Calculated properties

When Sn2Si4C5Ge (Pm) (-2.4% uniaxial deformation along [100]) is calculated with DFT-r2SCAN, the average volume per atom is 13 A^3/atom.
We ran DFT-r2SCAN on BiRuO3 (R3c) (-3% biaxial strain in the (0001) plane) and found that its electronic DOS in a window of about ±0.2 eV centered on the Fermi energy is 0.676 states/eV per atom, its ΔE vs. the undeformed cell is 16.52 meV per atom and its mean in-plane stress (negative in compression) is -5.941 GPa.
We ran DFT-PBEsol on Cu3S2Se (P-6m2) and found that its formation enthalpy is -0.2 eV/atom.
We ran DFT-PBE on LiFe6P4 (lithium iron phosphide) (P-6m2) and found that its electronic DOS in a window of about ±0.4 eV centered on the Fermi energy is 0.897 states/eV per atom, its spin polarisation near the Fermi level is -41.58 % and its highest spin moment of any atom is 1.494 μB.
We ran GFN1-xTB (tight binding) on WMo2S4Se2 (P3m1) (+0.75% uniaxial strain along [1-100]) (remark: doubtful: it relaxed to a cell whose proportions differ from the given one's by over 8%) and found that its reciprocal of the direction-averaged inverse hole effective mass is 0.704 m₀, its ΔE vs. the undeformed cell is 0.474 meV per atom and its stress along the uniaxial loading direction (positive for tension) is 1.111 GPa.
We ran GW (G₀W₀@PBE) on MgZnO2 (magnesium zinc oxide) (P3m1) (biaxial ε_∥ = +3%, (0001) plane) and found that its calculated E_g is 3.3 eV. Measurements on MgZnO2 (alloy, P63mc) find a band gap of 4.5 eV (film).
When Al3P2As (P3m1) is calculated with GFN1-xTB (tight binding), the average volume per atom is 21 A^3/atom.
When Sc3AlO6 (scandium aluminum oxide) (Cm) (+0.8% uniaxial deformation along [010]) is calculated with PET-OMAD-S (machine-learned potential), the average volume per atom is 11 A^3/atom.
When In2Ga3PSb4 (R3m) (biaxial ε_∥ = -1%, (10-10) plane) is calculated with PET-MAD-S 1.6 (machine-learned potential), the average volume per atom is 29 A^3/atom.
When Ga2S3 (gallium sulfide) (Imm2) is calculated with PET-OMAD-S (machine-learned potential), the average volume per atom is 21 A^3/atom. When Ga2S3 (Cc) is measured, the volume is 21.34 Å³/atom (294 K, diffraction).
We ran PET-OMat-S (machine-learned potential) on YRu3SnSi (yttrium ruthenium tin silicide) (P-6m2) (biaxial ε_∥ = +1.2%, (0001) plane) and found that its ΔE vs. the undeformed cell is 3.256 meV per atom and its mean in-plane stress (negative in compression) is 2.378 GPa.
When HgZnSe2 (mercury zinc selenide) (P3m1) is calculated with LAK (remark: doubtful: it includes the strain energy of another functional's geometry), the formation enthalpy is -0.4 eV/atom.